Calculated properties

Calculations on GeSi2 in P-3m1 (+0.5% biaxial strain in the (0001) plane) with WC yield a theoretical direct gap E_g,dir of 1.013 eV.

With HSE06 hybrid DFT, we obtain for orthorhombic Al3P2As in Imm2, orthorhombic a theoretical direct gap E_g,dir of 2.295 eV.

Calculations on orthorhombic K2MgH3F in Immm, orthorhombic (ε_biax = +1% in the (001) plane) with HSE06 hybrid DFT yield a theoretical direct gap E_g,dir of 5.028 eV.

With r²SCANh, we obtain for rhombohedral KNbO3 a theoretical direct gap E_g,dir of 4.249 eV.

Calculations on monoclinic Mg2BN2Cl in C2/c, monoclinic with PBEsol0 yield a theoretical direct gap E_g,dir of 5.929 eV.

With HSE12, we obtain for MgBiSbF12 in P1 (+1.5% biaxial strain in the (001) plane) a theoretical direct gap E_g,dir of 5.603 eV.

With DFT-LDA, we obtain for tetragonal PbTiO3 in P4mm (+0.75% uniaxial strain along [110]) a theoretical direct gap E_g,dir of 2.325 eV.

With DD-RSH-CAM, we obtain for orthorhombic ordered K0.75Rb0.25Br in Cmmm, orthorhombic a theoretical direct gap E_g,dir of 7.711 eV.

Calculations on trigonal Al6P5As in P3m1, trigonal (at 1 GPa) with HSE06 hybrid DFT yield a theoretical direct gap E_g,dir of 3.018 eV.

With DFT-LDA, we obtain for trigonal ZrSn2Se6 in P-3m1, trigonal a theoretical direct gap E_g,dir of 0.790 eV.

In experiments on unstrained MgCu2SnS4 (I-42m), the band gap is 1.6 eV. Calculations on tetragonal MgCu2SnS4 in P-42m, tetragonal (at the lattice parameters of MgCu2SnSe4) with HSE06 hybrid DFT yield a theoretical direct gap E_g,dir of 0.949 eV.

Measurements on ZnAs2 (monoclinic, P21/c) find a band gap of 1.05 eV (exciton optical spectroscopy). With HSE06 hybrid DFT, we obtain for tetragonal ZnAs2 in I4_122, tetragonal a theoretical direct gap E_g,dir of 1.491 eV.